Simulation summary

Compound  Symmetry  Case  Method  Remark  Result  experiment
strontium scandium niobium oxide Sr2ScNbO6  P4/mmm  -  PBEsol  -  second-order elastic constant C33 305.1 GPa; second-order elastic constant C44 64.95 GPa; VRH Poisson's ratio 0.265; vL (polycrystal) 7.381 km/s; S-wave velocity of the polycrystalline material 4.173 km/s; Debye temperature ΘD from the average sound velocity 585.6 K  -
chalcopyrite MgSnAs2  -  -  r2SCAN  -  second-order elastic constant C33 74.04 GPa; second-order elastic constant C44 35.39 GPa; VRH Poisson's ratio 0.297; vL (polycrystal) 4.459 km/s; S-wave velocity of the polycrystalline material 2.394 km/s; Debye temperature ΘD from the average sound velocity 263.3 K  -
tungsten molybdenum telluride WMoTe4  P-6m2  -  optB88-vdW  -  second-order elastic constant C33 39.73 GPa; second-order elastic constant C44 13.56 GPa; VRH Poisson's ratio 0.219  -
Al3PAs2  P3m1  on the lattice of Ga3PAs2  PBEsol  -  second-order elastic constant C33 154.1 GPa; second-order elastic constant C44 36.39 GPa; VRH Poisson's ratio 0.282; vL (polycrystal) 6.408 km/s; S-wave velocity of the polycrystalline material 3.531 km/s; Debye temperature ΘD from the average sound velocity 419.5 K  -
Mg3SSe2  I-4m2  -  PBEsol  -  second-order elastic constant C33 61.61 GPa; second-order elastic constant C44 23.69 GPa; VRH Poisson's ratio 0.359; vL (polycrystal) 4.983 km/s; S-wave velocity of the polycrystalline material 2.338 km/s; Debye temperature ΘD from the average sound velocity 268.4 K  -
indium gallium phosphide InGaP2  P3m1  -  r²SCAN+rVV10  -  second-order elastic constant C33 171.2 GPa; second-order elastic constant C44 34.44 GPa  -
AlBNP  P3m1  -  PBEsol  -  second-order elastic constant C33 392.4 GPa; second-order elastic constant C44 78.10 GPa; VRH Poisson's ratio 0.226; vL (polycrystal) 10.39 km/s; S-wave velocity of the polycrystalline material 6.179 km/s; Debye temperature ΘD from the average sound velocity 904.1 K  -
chalcopyrite LiInTe2  I-42d  -  r²SCAN+D3(BJ)  -  second-order elastic constant C33 40.81 GPa; second-order elastic constant C44 17.52 GPa; VRH Poisson's ratio 0.315; vL (polycrystal) 3.024 km/s; S-wave velocity of the polycrystalline material 1.572 km/s; Debye temperature ΘD from the average sound velocity 164.1 K  -
1T-HfS2  P-3m1  -  PBE+D3(BJ)  -  second-order elastic constant C33 46.21 GPa; second-order elastic constant C44 12.78 GPa; VRH Poisson's ratio 0.212  -
MoNb2CN2  P3m1  -  PBEsol  -  second-order elastic constant C33 433.1 GPa; second-order elastic constant C44 129.4 GPa; VRH Poisson's ratio 0.329; vL (polycrystal) 7.500 km/s; S-wave velocity of the polycrystalline material 3.784 km/s; Debye temperature ΘD from the average sound velocity 577.2 K  -
MgZnSe2  R3m  -  PBEsol  -  second-order elastic constant C33 97.31 GPa; second-order elastic constant C44 15.92 GPa; hole conductivity effective mass (directional harmonic mean) 0.300 m0  -
1T-stannic selenide  -  -  r²SCAN+rVV10  -  second-order elastic constant C33 27.53 GPa; second-order elastic constant C44 8.99 GPa; VRH Poisson's ratio 0.247  -
sodium lithium tantalum oxide NaLiTa2O6  R32  -  PBE  -  second-order elastic constant C33 264.2 GPa; second-order elastic constant C44 80.33 GPa; hole conductivity effective mass (directional harmonic mean) 2.323 m0  -
potassium sodium selenide KNaSe  P4/nmm  -  r2SCAN  -  second-order elastic constant C33 38.67 GPa; second-order elastic constant C44 10.14 GPa; VRH Poisson's ratio 0.277; vL (polycrystal) 3.808 km/s; S-wave velocity of the polycrystalline material 2.114 km/s; Debye temperature ΘD from the average sound velocity 222.1 K  -
Zn3Se2Te  P-3m1  -  PBE+D3(BJ)  -  second-order elastic constant C33 121.3 GPa; second-order elastic constant C44 38.71 GPa  -
CdZnSSe  P3m1  -  PBE  -  second-order elastic constant C33 104.3 GPa; second-order elastic constant C44 17.68 GPa; VRH Poisson's ratio 0.330; vL (polycrystal) 4.044 km/s; S-wave velocity of the polycrystalline material 2.036 km/s; Debye temperature ΘD from the average sound velocity 233.1 K  -
zirconium titanium nitride ZrTiN2  P4/mmm  -  PBEsol  doubtful  second-order elastic constant C33 598.4 GPa  -
2H-carborundum  -  -  PBEsol  -  second-order elastic constant C33 542.7 GPa; second-order elastic constant C44 148.6 GPa  -
GaAlP2  R3m  -  PBEsol  -  second-order elastic constant C33 170.3 GPa; second-order elastic constant C44 43.26 GPa  -
ZrMoSe4  P-6m2  -  GFN1-xTB (tight binding)  doubtful: it relaxed to a cell whose proportions differ from the given one's by over 8%  second-order elastic constant C33 67.16 GPa; second-order elastic constant C44 4.04 GPa; VRH Poisson's ratio 0.344  -
In2AlPSb2  I-4m2  -  PBEsol  -  second-order elastic constant C33 77.32 GPa; second-order elastic constant C44 33.68 GPa; VRH Poisson's ratio 0.286; HV (empirical estimate) 3.984 GPa; vL (polycrystal) 4.210 km/s; S-wave velocity of the polycrystalline material 2.304 km/s  -
lithium bismuth fluoride LiBiF4  R-3m  -  LDA  -  second-order elastic constant C33 47.45 GPa; second-order elastic constant C44 32.01 GPa; VRH Poisson's ratio 0.339; vL (polycrystal) 3.689 km/s; S-wave velocity of the polycrystalline material 1.820 km/s; Debye temperature ΘD from the average sound velocity 260.4 K  -
3R-tungsten(IV) sulfide  R3m  -  GFN1-xTB (tight binding)  doubtful: it relaxed to a cell whose proportions differ from the given one's by over 8%  second-order elastic constant C33 75.85 GPa; second-order elastic constant C44 14.44 GPa; VRH Poisson's ratio 0.243  -
CSi2  P3m1  -  r2SCAN  -  second-order elastic constant C33 402.7 GPa; second-order elastic constant C44 72.87 GPa; VRH Poisson's ratio 0.239; HV (empirical estimate) 14.07 GPa; vL (polycrystal) 9.588 km/s; S-wave velocity of the polycrystalline material 5.614 km/s  -
Mg2SnGeO6  R3  -  PBE  -  second-order elastic constant C33 285.7 GPa; second-order elastic constant C44 93.61 GPa; VRH Poisson's ratio 0.261; vL (polycrystal) 7.494 km/s; S-wave velocity of the polycrystalline material 4.264 km/s; Debye temperature ΘD from the average sound velocity 640.6 K  -
cesium potassium magnesium selenide CsKMgSe2  P-4m2  -  PBEsol  -  second-order elastic constant C33 45.56 GPa; second-order elastic constant C44 7.06 GPa; VRH Poisson's ratio 0.344; vL (polycrystal) 3.251 km/s; S-wave velocity of the polycrystalline material 1.585 km/s; Debye temperature ΘD from the average sound velocity 164.5 K  -
chalcopyrite CdSnP2  I-42d  -  LDA  -  second-order elastic constant C33 95.50 GPa; second-order elastic constant C44 44.86 GPa; VRH Poisson's ratio 0.289; vL (polycrystal) 4.750 km/s; S-wave velocity of the polycrystalline material 2.586 km/s; Debye temperature ΘD from the average sound velocity 296.1 K  Debye temperature = 264 K (chalcopyrite)
lead silicide Pb3Si  R3m  -  PBE  -  second-order elastic constant C33 52.98 GPa; second-order elastic constant C44 11.24 GPa; VRH Poisson's ratio 0.336; vL (polycrystal) 2.563 km/s; S-wave velocity of the polycrystalline material 1.273 km/s; Debye temperature ΘD from the average sound velocity 127.0 K  -
wurtzite BeS  P63mc  -  PBE+D2  -  second-order elastic constant C33 229.9 GPa; second-order elastic constant C44 57.44 GPa  -
NbN  I41md  -  PBE  -  second-order elastic constant C33 608.5 GPa; second-order elastic constant C44 209.8 GPa; VRH Poisson's ratio 0.203; vL (polycrystal) 8.766 km/s; S-wave velocity of the polycrystalline material 5.352 km/s; Debye temperature ΘD from the average sound velocity 792.3 K  NbN (hexagonal epsilon-NbN, P63/mmc): Poisson's ratio = 0.272 (ceramic, 300 K, ultrasonic interferometry), longitudinal speed of sound = 8.77 km/s (ceramic, 300 K, ultrasonic interferometry), transverse speed of sound = 4.91 km/s (ceramic, 300 K, ultrasonic interferometry), Debye temperature = 738 K (ceramic, 300 K, from elastic constants, ultrasonic interferometry)
BeZn2S2Se  P3m1  -  PBE  -  second-order elastic constant C33 149.4 GPa; second-order elastic constant C44 30.70 GPa; VRH Poisson's ratio 0.288; vL (polycrystal) 5.358 km/s; S-wave velocity of the polycrystalline material 2.926 km/s; Debye temperature ΘD from the average sound velocity 361.9 K  -
tantalum(IV) carbide  P-62m  in the unit cell of TaN  LDA  -  second-order elastic constant C33 632.9 GPa; second-order elastic constant C44 172.3 GPa  -